crystal	space group	expt.	functional	remark	result
SnSi3C2Ge2	P3m1	-	PET-MAD-S 1.6 (machine-learned potential)	-	arithmetic mean of the Voigt and Reuss shear moduli 58.42 GPa; VRH-averaged elastic modulus E 147.8 GPa; elastic stiffness c11 179.8 GPa; elastic stiffness c12 64.26 GPa; elastic stiffness c13 52.44 GPa; elastic stiffness c33 253.8 GPa
zincblende GaAs	-	shear modulus 48.8 GPa (zincblende, isotropic polycrystal average), Young's modulus 117 GPa, C11 119.2 GPa (ZnS type, single crystal, adiabatic), C12 53.2 GPa, C44 59.44 GPa (zincblende, single crystal, 298 K, adiabatic), Poisson's ratio 0.24	PET-MAD-S 1.6 (machine-learned potential)	-	arithmetic mean of the Voigt and Reuss shear moduli 40.46 GPa; VRH-averaged elastic modulus E 99.86 GPa; elastic stiffness c11 100.0 GPa; elastic stiffness c12 43.87 GPa; elastic stiffness c44 51.67 GPa; Hill-averaged Poisson ratio 0.234
ordered PtP<sub>1.75</sub>Sb<sub>0.25</sub>	R3	-	MACE-MPA-0 (machine-learned potential)	-	arithmetic mean of the Voigt and Reuss shear moduli 91.05 GPa; VRH-averaged elastic modulus E 232.2 GPa; elastic stiffness c11 303.5 GPa; elastic stiffness c12 117.8 GPa; elastic stiffness c13 114.5 GPa; elastic stiffness c33 253.2 GPa
AgRu<sub>3</sub>	Pm-3m	-	LDA	doubtful	arithmetic mean of the Voigt and Reuss shear moduli 118.6 GPa; VRH-averaged elastic modulus E 313.6 GPa; elastic stiffness c11 403.6 GPa; elastic stiffness c12 238.9 GPa; elastic stiffness c44 151.5 GPa; Hill-averaged Poisson ratio 0.322
VSi<sub>4</sub>C<sub>5</sub>	P3m1	-	PET-OMat-S (machine-learned potential)	-	arithmetic mean of the Voigt and Reuss shear moduli 126.9 GPa; VRH-averaged elastic modulus E 314.9 GPa; elastic stiffness c11 425.0 GPa; elastic stiffness c12 104.6 GPa; elastic stiffness c13 78.08 GPa; elastic stiffness c33 454.1 GPa
In<sub>2</sub>AlP<sub>3</sub>	I-4m2	-	MACE-MPA-0 (machine-learned potential)	-	arithmetic mean of the Voigt and Reuss shear moduli 35.19 GPa; VRH-averaged elastic modulus E 91.90 GPa; elastic stiffness c11 136.0 GPa; elastic stiffness c12 35.19 GPa; elastic stiffness c13 64.10 GPa; elastic stiffness c33 110.9 GPa
InCoO<sub>3</sub>	Pm-3m	-	SevenNet-l3i5 (machine-learned potential)	-	arithmetic mean of the Voigt and Reuss shear moduli 59.01 GPa; VRH-averaged elastic modulus E 164.5 GPa; elastic stiffness c11 333.1 GPa; elastic stiffness c12 222.0 GPa; elastic stiffness c44 61.41 GPa; Hill-averaged Poisson ratio 0.394
Au<sub>4</sub>In<sub>7</sub>Sb	Amm2	-	PET-OMAD-S (machine-learned potential)	-	arithmetic mean of the Voigt and Reuss shear moduli 11.92 GPa; VRH-averaged elastic modulus E 33.84 GPa; Hill-averaged Poisson ratio 0.420; speed of sound (longitudinal, polycrystalline) 2.928 km/s; transverse sound velocity v<sub>t</sub> of the polycrystalline aggregate 1.089 km/s; Debye temperature Θ<sub>D</sub> from the average sound velocity 128.3 K
rutile HfO<sub>2</sub>	P4<sub>2</sub>/mnm	HfO2 (P21/c): shear modulus 109.2 GPa (powder, sonic resonance at room temperature); HfO2 (monoclinic, P21/c): Young's modulus 246 GPa (ceramic, 298 K); HfO2 (phase not stated): Poisson's ratio 0.25 (bulk value)	MACE-MPA-0+D3(BJ) (machine-learned potential)	-	arithmetic mean of the Voigt and Reuss shear moduli 103.6 GPa; VRH-averaged elastic modulus E 268.3 GPa; E − E(P21/c) 37.85 meV per atom; Hill-averaged Poisson ratio 0.295; speed of sound (longitudinal, polycrystalline) 6.201 km/s; transverse sound velocity v<sub>t</sub> of the polycrystalline aggregate 3.343 km/s
InGaAsSb	R3m	-	PBEsol	-	arithmetic mean of the Voigt and Reuss shear moduli 28.49 GPa; VRH-averaged elastic modulus E 72.58 GPa; elastic stiffness c11 97.11 GPa; elastic stiffness c12 34.83 GPa; elastic stiffness c13 28.17 GPa; elastic stiffness c33 105.0 GPa
Ca<sub>2</sub>ZrTiO<sub>6</sub>	P4mm	-	rigid-ion Morse (force field)	-	arithmetic mean of the Voigt and Reuss shear moduli 82.50 GPa; VRH-averaged elastic modulus E 209.9 GPa; Hill-averaged Poisson ratio 0.272; speed of sound (longitudinal, polycrystalline) 8.015 km/s; transverse sound velocity v<sub>t</sub> of the polycrystalline aggregate 4.483 km/s; Debye temperature Θ<sub>D</sub> from the average sound velocity 635.9 K
ordered Li<sub>3</sub>Cd<sub>0.5</sub>Zn<sub>0.5</sub>	R-3m	-	MACE-MPA-0 (machine-learned potential)	-	arithmetic mean of the Voigt and Reuss shear moduli 9.53 GPa; VRH-averaged elastic modulus E 24.33 GPa; elastic stiffness c11 41.72 GPa; elastic stiffness c12 9.75 GPa; elastic stiffness c13 3.14 GPa; elastic stiffness c33 48.10 GPa
SbO2Br	P4/mmm	-	MACE-MPA-0 (machine-learned potential)	-	arithmetic mean of the Voigt and Reuss shear moduli 47.80 GPa; VRH-averaged elastic modulus E 118.5 GPa; elastic stiffness c11 291.0 GPa; elastic stiffness c12 1.35 GPa; elastic stiffness c13 11.03 GPa; elastic stiffness c33 113.6 GPa
MnNi<sub>2</sub>	I4/mmm	-	MEAM (force field)	not the ground state	arithmetic mean of the Voigt and Reuss shear moduli 69.28 GPa; VRH-averaged elastic modulus E 182.7 GPa; elastic stiffness c11 282.6 GPa; elastic stiffness c12 81.10 GPa; elastic stiffness c13 138.5 GPa; elastic stiffness c33 225.0 GPa
4H-CdI<sub>2</sub>	-	CdI2 (CdI2 type, P-3m1): shear modulus 8.51 GPa (298 K, Hill average from single-crystal constants, Brillouin scattering)	rVV10	-	arithmetic mean of the Voigt and Reuss shear moduli 8.87 GPa; VRH-averaged elastic modulus E 23.24 GPa; E − E(R-3m) 0.01 meV per atom
rock-salt TiN	Fm-3m	shear modulus 192 GPa (cubic), Young's modulus 350 GPa, C11 631 GPa (cubic), C12 171 GPa (cubic), C44 170 GPa (cubic), Poisson's ratio 0.25	SevenNet-l3i5 (machine-learned potential)	-	arithmetic mean of the Voigt and Reuss shear moduli 140.2 GPa; VRH-averaged elastic modulus E 362.3 GPa; elastic stiffness c11 509.6 GPa; elastic stiffness c12 180.5 GPa; elastic stiffness c44 126.0 GPa; Hill-averaged Poisson ratio 0.292
Fe<sub>2</sub>Co<sub>3</sub>Ni<sub>3</sub>	P-4m2	-	MEAM (force field)	-	arithmetic mean of the Voigt and Reuss shear moduli 84.12 GPa; VRH-averaged elastic modulus E 221.4 GPa; elastic stiffness c11 280.1 GPa; elastic stiffness c12 163.7 GPa; elastic stiffness c13 158.9 GPa; elastic stiffness c33 278.9 GPa
alpha-Sn	-	C11 69.1 GPa (α (diamond cubic)), C12 29.3 GPa (gray tin), C44 36.2 GPa (inelastic neutron scattering); Sn (I41/amd): shear modulus 18.4 GPa (cast); Sn (body-centred tetragonal, I41/amd): Young's modulus 55 GPa; Sn (tetragonal, I41/amd): Poisson's ratio 0.33 (298 K)	PET-OMAD-S (machine-learned potential)	-	arithmetic mean of the Voigt and Reuss shear moduli 18.46 GPa; VRH-averaged elastic modulus E 48.27 GPa; elastic stiffness c11 57.79 GPa; elastic stiffness c12 33.84 GPa; elastic stiffness c44 24.66 GPa; Hill-averaged Poisson ratio 0.308
PtCoSi<sub>2</sub>	Pmc2<sub>1</sub>	-	PET-OMat-S (machine-learned potential)	-	arithmetic mean of the Voigt and Reuss shear moduli 82.73 GPa; VRH-averaged elastic modulus E 215.6 GPa
HgZnSSe	R3m	-	Stillinger-Weber (force field)	-	arithmetic mean of the Voigt and Reuss shear moduli 25.95 GPa; VRH-averaged elastic modulus E 69.30 GPa; elastic stiffness c11 107.8 GPa; elastic stiffness c12 52.51 GPa; elastic stiffness c13 49.70 GPa; elastic stiffness c33 113.0 GPa
Cu<sub>2</sub>InScO<sub>4</sub>	P-31m	-	MACE-MPA-0+D3(BJ) (machine-learned potential)	-	arithmetic mean of the Voigt and Reuss shear moduli 34.01 GPa; VRH-averaged elastic modulus E 93.94 GPa; highest Γ-point phonon frequency of the simulation cell 705.2 cm^-1; energy relative to the ordered P-3m1 structure 28.52 meV per atom; Hill-averaged Poisson ratio 0.381; speed of sound (longitudinal, polycrystalline) 5.720 km/s
Ru<sub>2</sub>CoPdSi<sub>8</sub>	P4mm	-	MACE-MPA-0 (machine-learned potential)	-	arithmetic mean of the Voigt and Reuss shear moduli 35.69 GPa; VRH-averaged elastic modulus E 99.88 GPa; elastic stiffness c11 180.2 GPa; elastic stiffness c12 144.1 GPa; elastic stiffness c13 159.3 GPa; elastic stiffness c33 228.8 GPa
BePbAs<sub>2</sub>	R3m	-	PET-MAD-S 1.6 (machine-learned potential)	-	arithmetic mean of the Voigt and Reuss shear moduli 34.39 GPa; VRH-averaged elastic modulus E 85.89 GPa; elastic stiffness c11 105.4 GPa; elastic stiffness c12 29.91 GPa; elastic stiffness c13 29.73 GPa; elastic stiffness c33 124.4 GPa
Ba<sub>3</sub>SeTe<sub>2</sub>	P-6m2	-	PET-OMat-S (machine-learned potential)	-	arithmetic mean of the Voigt and Reuss shear moduli 15.90 GPa; VRH-averaged elastic modulus E 40.42 GPa; elastic stiffness c11 47.48 GPa; elastic stiffness c12 20.49 GPa; elastic stiffness c13 17.33 GPa; elastic stiffness c33 60.69 GPa